{"compound": "indium telluride (In3Te4)", "space_group": "R-3m, rhombohedral", "system": "+0.5% equibiaxial strain in (0001)", "method": "LDA", "calculated band gap [eV]": 0.0}
{"compound": "Cd3ZnS4", "space_group": "R3m", "method": "HSE06", "calculated band gap [eV]": 2.3}
{"compound": "titanium zinc germanide (TiZnGe)", "space_group": "P-6m2, hexagonal", "method": "HSEsol", "calculated band gap [eV]": 0.0}
{"compound": "tin(IV) hydride (SnH4)", "space_group": "C2/c, monoclinic", "system": "at p = 1 GPa", "method": "optPBE-vdW", "calculated band gap [eV]": 4.7}
{"compound": "1T-silicon ditelluride", "system": "ε_[11-20] = +2%, uniaxial", "method": "optB88-vdW", "calculated band gap [eV]": 0.0}
{"compound": "intermetallic TaRuFe4", "space_group": "F-43m, cubic", "method": "TPSS", "calculated band gap [eV]": 0.0}
{"compound": "InAl5P3Bi3", "space_group": "P3m1, trigonal", "method": "HISS", "calculated band gap [eV]": 0.0}
{"compound": "Sr2LaNbO6", "space_group": "R-3", "method": "LDA", "calculated band gap [eV]": 3.2}
{"compound": "GaAl2B2N5", "space_group": "R3m, rhombohedral", "method": "CAM-B3LYP", "calculated band gap [eV]": 7.1}
{"compound": "In5P2As2Sb", "space_group": "Cm, monoclinic", "system": "ε_[100] = -0.8%, uniaxial", "method": "HISS+SOC", "calculated band gap [eV]": 0.8}
{"compound": "fluorite-type AuIn2", "system": "ε_[111] = +0.8%, uniaxial", "method": "PBEsol+SOC", "calculated band gap [eV]": 0.0, "lab value": "unstrained AuIn2 (Fm-3m): band gap = 0 eV (a metal, no gap)"}
{"compound": "Mg4BiAsN6", "space_group": "Cm", "system": "on the lattice of Mg4BiSbN6", "method": "HSE06", "calculated band gap [eV]": 2.2}
{"compound": "calcium zinc phosphide (CaZn2P2)", "space_group": "P-3m1, trigonal", "system": "-1.5% equibiaxial strain in (0001)", "method": "HSE06@PBE", "calculated band gap [eV]": 1.6}
{"compound": "indium gallium aluminum phosphide (InGa2Al3P6)", "space_group": "P3m1, trigonal", "method": "r2SCAN", "calculated band gap [eV]": 1.5}
{"compound": "InGa3As2Sb2", "space_group": "Amm2", "method": "PBEsol+D3(BJ)", "calculated band gap [eV]": 0.0}
{"compound": "Al3AsSb2", "space_group": "I-4m2, tetragonal", "system": "-2.4% equibiaxial strain in (001)", "method": "HLE16", "calculated band gap [eV]": 1.4}
{"compound": "NbSi", "space_group": "Cmcm", "method": "OFR2", "calculated band gap [eV]": 0.0}
{"compound": "strontium titanium fluoride (SrTiF5)", "space_group": "C2/c, monoclinic", "system": "at p = 4.5 GPa", "method": "GW (G0W0 from r2SCAN)", "calculated band gap [eV]": 3.9}
{"compound": "disodium telluride (Na2Te)", "space_group": "P4/nmm, tetragonal", "method": "HSE06", "calculated band gap [eV]": 2.4}
{"compound": "YRhH6", "space_group": "R-3m", "method": "HSE06", "calculated band gap [eV]": 1.9}
{"compound": "P8SeS3", "space_group": "Cm", "method": "vdW-DF3-opt2", "calculated band gap [eV]": 0.3}
{"compound": "Ge2SSe3", "space_group": "Cm, monoclinic", "system": "-1.2% equibiaxial strain in (001)", "method": "GW (G0W0 from r2SCAN)", "calculated band gap [eV]": 2.7}
{"compound": "lithium iridium telluride (LiIrTe2)", "space_group": "R-3m, rhombohedral", "method": "BEEF-vdW", "calculated band gap [eV]": 0.4}
{"compound": "barium calcium zinc oxide (BaCa2ZnO4)", "space_group": "Cmmm, orthorhombic", "method": "GW (G0W0 from r2SCAN)", "calculated band gap [eV]": 3.9}